Simulation summary

Ba2MgSbO6 (space group Fm-3m, No. 225)
functional: hybrid DFT (HSE06)
density of states within about 0.4 eV of the Fermi level: 0.569 states/eV per atom

Pt9CuZn2 (space group P4/mmm), Au substituting for Zn, 25% Au
functional: hybrid DFT (HSE06)
density of states within about 0.4 eV of the Fermi level: 0.626 states/eV per atom

Sc3UCo6Ge2 (space group P3m1, No. 156)
functional: AM05
volume: 13.6 Å³ per atom

La2LuScO6 (space group P-6m2, No. 187), substitutional F impurity at the O site (next to 3 Lu), on 1 of 24 sublattice sites
functional: SevenNet-0 (machine-learned potential)
remark: doubtful: the cell, or its vacuum, may be too small for this result
substitution energy: 0.03 eV

Li2O (space group P42/mnm)
functional: hybrid DFT (HSE06)
volume: 9.3 Å³ per atom
measured: Li2O (Fm-3m): volume = 8.19 Å³/atom (diffraction)

Pb2SnSe3 (space group Cmmm, No. 65), (100) facet, 9.1 Å slab
functional: optB86b-vdW
remark: doubtful: it includes the strain energy of another functional's geometry
surface energy: 0.37 J/m²

TiTa3Mn8 (space group P3m1)
functional: DFT-PBEsol
lattice constant a: 4.730 Å
lattice constant c: 7.773 Å

La6Co2N (space group C2/m, No. 12), (110) facet, 14.9 Å slab
functional: hybrid DFT (HSE06)
remark: doubtful: it includes the strain energy of another functional's geometry
surface energy: 0.62 J/m²

Zr3Ta2AlC2 (space group P3m1, No. 156), neutral Zr vacancy defect (site 2 of 3), periodic cell with 32 atoms
functional: DFT (r2SCAN)
density of states within about 0.4 eV of the Fermi level: 0.670 states/eV per atom

MgAl2O4 (space group Cmcm)
functional: MS2
theoretical widest gap near the Fermi level: 5.726 eV
theoretical gap between filled and empty levels: 5.726 eV

In2GaAlAs4 (space group I-42m, No. 121), neutral Ga-on-Al antisite, 40-atom simulation cell, with respect to the elemental phases
functional: r²SCAN+D3(BJ)
remark: doubtful: it includes the strain energy of another functional's geometry
defect formation energy: 0.36 eV

Na2LiRhCl6 (space group R3, No. 146), neutral Na vacancy defect (site 1 of 2), 30-atom simulation cell, with respect to the elemental phases
functional: r²SCAN+D3(BJ)-ATM
remark: doubtful: it includes the strain energy of another functional's geometry
defect formation energy: 4.46 eV

LaCo2SiP (space group I4mm, No. 107), neutral P vacancy defect, periodic cell with 25 atoms
functional: DFT (r2SCAN)
density of states within about 0.4 eV of the Fermi level: 0.642 states/eV per atom
spin polarisation near the Fermi level: 6.49 %
net spin moment of the cell: 6.158 μB
largest spin moment on one atom: 0.714 μB

ZnCoTe2O6 (space group P2_1/c, No. 14)
functional: hybrid DFT (HSE06)
net moment: 0.30 μB per atom

Fe2Pt2PdNi (space group Cm, No. 8), (010) facet, 3.8 Å slab
functional: hybrid DFT (HSE06)
net moment: 1.48 μB per atom

Nb5Mn (space group P4/mmm, No. 123)
functional: DFT-PBEsol
elastic constant C33: 288.6 GPa
elastic constant C44: 40.32 GPa
Poisson's ratio (Hill average): 0.387
longitudinal speed of sound in a polycrystal: 5.429 km/s
transverse speed of sound in a polycrystal: 2.332 km/s
elastic Debye temperature: 309.5 K

TaNbN2 (space group Imm2, No. 44)
functional: r²SCAN+rVV10
hole mass (harmonic mean over directions): 0.178 m_e

Mg3RuRh2Sn3 (space group P-62m, No. 189), (10-10) facet, 6.5 Å slab
functional: hybrid DFT (HSE06)
remark: doubtful: it includes the strain energy of another functional's geometry
surface energy: 1.30 J/m²

Sr2Mg3Ag2 (space group C2/m)
functional: r²SCAN+rVV10
density of states within about 0.4 eV of the Fermi level: 0.510 states/eV per atom

MgZr6N (space group P-1), Hf substituting for Zr (14-fold site), 1 in 18
functional: vdW-DF-cx
remark: doubtful: it includes the strain energy of another functional's geometry
substitution energy: 0.09 eV

Y2Pt2In3 (space group C2/m, No. 12), (001) facet, 13.6 Å slab
functional: r²SCAN+SOC
work function: 4.06 eV

Sr3Ti2SnO9 (space group P-3m1, No. 164)
functional: DFT-PBEsol
lattice constant a: 5.579 Å
lattice constant c: 6.845 Å

Ta4VMo, (110)-oriented film, approximately 9 Å thick
functional: DFT (r2SCAN)
work function: 4.77 eV

AlB2-type scandium diboride, substitutional W impurity at the Sc site, on 1 of 8 sublattice sites
functional: MACE-MPA-0 (machine-learned potential)
substitution energy: 0.42 eV